Experiment gives BaS (Fm-3m) a volume of 32.58 Å³/atom (diffraction). Within GGA-PBEsol, BaS (space group F-43m, cubic) is found to have a cell volume per atom of 42.0 Å^3/atom.
Within MACE-MPA-0 (machine-learned potential), Pb replacing Al (Pb_Al) in AlLuO3 (space group Imma, orthorhombic) (1-in-8 replacement) is found to have a substitution energy E_sub of 8.75 eV.
Pd23SiIn8 (space group I-4m2) was studied in HSE12s, where its electronic density of states near the Fermi level (within about 0.4 eV) equals 0.283 states/eV per atom.
Nb replacing Ti (Nb_Ti) (3-fold site) in C3Ti2W2 (space group R3m, rhombohedral) (1-in-8 replacement) was studied in HSE, where its electronic density of states near the Fermi level (within about 0.4 eV) equals 0.278 states/eV per atom.
Rh5AgIn4 (space group P4/mmm) was studied in MACE-MPA-0 (machine-learned potential), where its ΔHf equals -0.30 eV/atom.
A neutral As vacancy defect (v_As) (next to 3 Al and 1 Ga) in ordered In0.5Ga0.25Al0.25As (space group R3m, rhombohedral) (cell size N_atoms = 32) was studied in r²SCAN, where its mean outward relaxation of the nearest neighbours around the defect equals -0.090 Å and its max. displacement of host atoms equals 0.676 Å.
Within r²SCAN, the Nb10Ti(001) surface (space group C2/m, monoclinic) (thickness t = 18.5 Å) is found to have a work function φ of 3.69 eV.
Within r²SCAN+SOC, AlB2-type B2Zr (space group P6/mmm, hexagonal) is found to have an electronic density of states near the Fermi level (within about 0.4 eV) of 0.089 states/eV per atom.